Simulation summary

B3LYP gives In2AlSbAs2 in P3m1, #156 (remark: doubtful: the run may have ended in a false, metastable or unconverged electronic or spin state) a calculated energy band gap of 0.00 eV. PET-OMat-S (machine-learned potential) predicts that platinum silicide in P213, #198 has a cell volume per atom of 15.4 A^3/atom. Experiment gives PtSi (Pnma) a volume of 14.95 Å³/atom (diffraction). optB88-vdW gives zirconium monobromide in R-3m, #166 (on the lattice of ZrCl) an average band velocity magnitude at EF of 1.724 10⁵ m/s. PBEsol+SOC gives gray tin (tin) a N(E) within ~0.2 eV of EF of 0.081 states/eV per atom.